First-principles data

Within EAM (force field), face-centered cubic Cu is found to have a mean atomic volume of 11.8 Å^3/atom. Experiment gives it a volume of 11.60 Å³/atom (diffraction). tetragonal SnZrBa2O6 (P4/mmm) was studied in SevenNet-0 (machine-learned potential), where its mean atomic volume equals 15.1 Å^3/atom. Within DFT (PBEsol), tetragonal AlHf4Ge (I422) is found to have a mean atomic volume of 19.2 Å^3/atom. Within PET-OMat-S (machine-learned potential), Hf2Zr3TiC2N4 (Amm2) is found to have a mean atomic volume of 11.9 Å^3/atom. LuThAl6 (P-6m2) was studied in r2SCAN+D3(BJ)-ATM, where its mean atomic volume equals 19.8 Å^3/atom. shcherbinaite (V2O5) was studied in DFT (PBEsol), where its mean atomic volume equals 12.5 Å^3/atom. When it is measured, the volume is 12.65 Å³/atom (diffraction). cubic PtZrGe (F-43m) was studied in PET-OMat-S (machine-learned potential), where its mean atomic volume equals 19.9 Å^3/atom. When PtZrGe (Pnma) is measured, the volume is 16.91 Å³/atom (295 K, diffraction). Cd4SeS3 (P-43m) was studied in Stillinger-Weber (force field), where its mean atomic volume equals 25.5 Å^3/atom.